Calculated properties

DFT (r2SCAN) gives triiron aluminide (P2/m, No. 10) a volume of 12.2 Å³/atom.
r²SCAN+rVV10 predicts that Cs3MoS3 (C2/m) has a volume of 34.8 Å³/atom.
DFT (r2SCAN) gives LaTiTeO6 (P312, No. 149) a volume of 13.9 Å³/atom.
DFT (r2SCAN) gives Y2Rh2Al (Immm, No. 71) a volume of 20.1 Å³/atom.
r²SCAN+rVV10 gives C9H10N4O2S (P-1, No. 2) a volume of 9.4 Å³/atom.
r²SCAN+rVV10 gives PbSn2Cl6 (P21/c, No. 14) a volume of 27.1 Å³/atom.
DFT (r2SCAN) gives CaAu4Al8Si (P4mm, No. 99) a volume of 18.5 Å³/atom.
r²SCAN+rVV10 predicts that RbGaTe2 (I4/mcm) has a volume of 33.5 Å³/atom.
DFT (r2SCAN) predicts that Y2ScRhGa3Ge2 (Amm2, No. 38) has a volume of 18.8 Å³/atom.
r²SCAN+rVV10 predicts that K3BiPu3S8 (R-3m, No. 166) has a volume of 28.0 Å³/atom.
r²SCAN+rVV10 gives LiOH·H2O (C2/m) a volume of 7.3 Å³/atom. In experiments on it, the volume is 7.59 Å³/atom (diffraction).
DFT (r2SCAN) predicts that RbNb4Cl11 (Pmma) has a volume of 23.8 Å³/atom. Experiment gives RbNb4Cl11 (Pmma) a volume of 23.01 Å³/atom (diffraction).
r²SCAN+U predicts that Ni2Fe3Cr(PO4)6 (R3, No. 146) has a volume of 11.8 Å³/atom.
r²SCAN+rVV10 predicts that BaLaAuTe2Se (Cmcm) has a volume of 31.4 Å³/atom.
DFT (r2SCAN) gives ZrGaAl2 (I4/mmm) a volume of 17.4 Å³/atom.
r²SCAN+rVV10 predicts that Sr(OH)Cl·4H2O (P-1) has a volume of 9.7 Å³/atom.
DFT (r2SCAN) predicts that La2PtCu3As4 (P-4m2, No. 115) has a volume of 18.7 Å³/atom.
DFT (r2SCAN) gives TaMnB4 (P6/mmm, No. 191) a volume of 8.6 Å³/atom.
r²SCAN+rVV10 gives Cs2SnICl3 (I4mm, No. 107) a volume of 39.8 Å³/atom.
r²SCAN+U predicts that PbNp(PO4)2 (R-3) has a volume of 13.2 Å³/atom.
DFT (r2SCAN) gives CaAu5In2 (Immm, No. 71) a volume of 21.8 Å³/atom.
r²SCAN+rVV10 predicts that C15H18N2 (P-1, No. 2) has a volume of 8.6 Å³/atom.
DFT (r2SCAN) gives Y3Pd2Zn9 (Immm) a volume of 17.4 Å³/atom.
r²SCAN+rVV10 predicts that Mg8InBi6 (R-3, No. 148) has a volume of 28.2 Å³/atom.